Calculated properties

## WSTe, neutral Te vacancy in a sheet, 48-atom cell
HISS results
calculated largest gap near EF: 1.528 eV
calculated energy of the lowest unoccupied state relative to the highest occupied state: 1.528 eV

## NaLiBe2As2 in P-3m1, neutral Na vacancy, 54-atom cell
hybrid DFT (HSE06) results
calculated largest gap near EF: 2.057 eV
calculated energy of the lowest unoccupied state relative to the highest occupied state: 0.000 eV

## BaOSb2Sr3 in I4mm, no. 107, Cl(O) defect, sublattice concentration 1/5
DFT (LDA) results
calculated largest gap near EF: 1.011 eV
calculated energy of the lowest unoccupied state relative to the highest occupied state: 0.000 eV

## CaPb2Br6, Te substituting for Br (next to 3 Pb) in a sheet, 1 in 18
DFT (PBEsol) results
calculated largest gap near EF: 2.332 eV
calculated energy of the lowest unoccupied state relative to the highest occupied state: 0.186 eV

## Cu2InAlO4 (copper indium aluminum oxide) in Pmma, no. 51, V(Al)^{0} defect, simulation box of 32 atoms
r2SCAN+D3(BJ)-ATM results
calculated largest gap near EF: 0.825 eV
calculated energy of the lowest unoccupied state relative to the highest occupied state: 0.000 eV

## wolframite-type magnesium wolframate
DFT (r2SCAN) results
calculated largest gap near EF: 3.800 eV
calculated energy of the lowest unoccupied state relative to the highest occupied state: 3.800 eV
measured: band gap 4.06 eV (wolframite, monoclinic)

## Ge3Si in Pmmn, neutral Si vacancy, 32-atom cell
hybrid DFT (HSE06) results
calculated largest gap near EF: 0.213 eV
calculated energy of the lowest unoccupied state relative to the highest occupied state: 0.000 eV

## MgCd5Te6 (magnesium cadmium telluride) in P2, no. 3, In(Cd) defect (site 3 of 3), sublattice concentration 1/10
DFT (PBEsol) results
calculated largest gap near EF: 0.619 eV
calculated energy of the lowest unoccupied state relative to the highest occupied state: 0.000 eV